DFT results

monoclinic ZnGa$_{2}$SiAsP$_{3}$ (space group No. 8) was studied in r2SCAN meta-GGA, where its average volume per atom equals 20.2 Å³/atom.

Within CHGNet 0.3.0 (machine-learned potential), CoNiCuSn2 (space group P3m1) (+1% biaxial strain in the (11-20) plane) is found to have an average volume per atom of 16.2 Å³/atom.

Within HSEsol, rhombohedral Sr$_{2}$CuZn (space group No. 160) (+1.2% uniaxial strain along [11-20]) is found to have an average volume per atom of 32.6 Å³/atom.

cubic IrPdCuGa (space group No. 216) (-1% biaxial strain in the (001) plane) was studied in r2SCAN meta-GGA, where its average volume per atom equals 13.4 Å³/atom.

monoclinic Na$_{2}$NiZnO$_{4}$ (space group No. 10) was studied in DFT (PBEsol), where its average volume per atom equals 10.1 Å³/atom.

Sc4Ir2Au (space group R-3m) was studied in r²SCAN+SOC, where its average volume per atom equals 19.2 Å³/atom.

Within DFT-LDA, Au3AsSe4 (space group I-42m) is found to have an average volume per atom of 25.5 Å³/atom.

Within HSE06 hybrid DFT, trigonal InGa$_{3}$P$_{2}$As$_{2}$ (space group No. 156) (at 1 GPa) is found to have an average volume per atom of 22.7 Å³/atom.

Within rev-vdW-DF2, cubic SrGeF$_{6}$ (strontium hexafluorogermanate) (space group No. 225) (-2.4% biaxial strain in the (111) plane) is found to have an average volume per atom of 18.9 Å³/atom.

Within PET-OMat-S (machine-learned potential), Zr4RuAlC2 (space group P-6m2) is found to have an average volume per atom of 16.6 Å³/atom.

TiNi2 (space group Fd-3m) was studied in optB86b-vdW, where its average volume per atom equals 12.3 Å³/atom.

Within HISS, orthorhombic Ta$_{2}$NbN$_{3}$ (space group No. 38) is found to have an average volume per atom of 10.6 Å³/atom.

CsC2O2 (space group C2/m) (-2.4% uniaxial strain along [010]) was studied in MS1, where its average volume per atom equals 19.9 Å³/atom.

Hg3MgSeSTe2 (space group Pm) was studied in r2SCAN meta-GGA, where its average volume per atom equals 30.8 Å³/atom.

monoclinic Cs$_{2}$Ga$_{2}$BiAsO (space group No. 8) was studied in r²SCAN+rVV10, where its average volume per atom equals 28.8 Å³/atom.

Within DFT (PBEsol), tetragonal V$_{4}$WAl (space group No. 123) is found to have an average volume per atom of 13.7 Å³/atom.

Within HSE06 hybrid DFT, CdGeBi2 (space group I-42d) is found to have an average volume per atom of 34.8 Å³/atom.

Al2PSb (space group P3m1) (at 4 GPa) was studied in PET-MAD-S 1.6 (machine-learned potential), where its average volume per atom equals 23.4 Å³/atom.

orthorhombic LuVO$_{4}$ (lutetium vanadate) (space group No. 63) was studied in r²SCAN+rVV10, where its average volume per atom equals 14.0 Å³/atom. In the lab, LuVO4 (I41/amd) shows a volume of 12.80 Å³/atom (298 K, diffraction).

Within r2SCAN meta-GGA, orthorhombic Pt$_{2}$CuGa (space group No. 47) is found to have an average volume per atom of 13.9 Å³/atom.

cubic Sc$_{2}$ZnAl (space group No. 225) was studied in LAK, where its average volume per atom equals 19.5 Å³/atom.

Within HISS, tetragonal MgVPd$_{2}$ (space group No. 123) is found to have an average volume per atom of 14.6 Å³/atom.

Within r²SCAN+SOC, trigonal In$_{4}$NAs$_{2}$Bi (space group No. 156) is found to have an average volume per atom of 27.1 Å³/atom.

Within MACE-MPA-0 (machine-learned potential), rhombohedral Cd$_{2}$Mg$_{3}$SSe$_{4}$ (space group No. 160) is found to have an average volume per atom of 27.6 Å³/atom.